First-principles data

LDA gives SnPBr in P3m1 a volume of 25.0 Å³ per atom.
HSE06@PBE gives matlockite PbFCl (pressure: 4 GPa) a calculated minimum vertical band gap of 4.532 eV. Measurements on PbFCl (P4/nmm) at ambient pressure find a band gap of 5.2 eV (single crystal, reflection spectroscopy).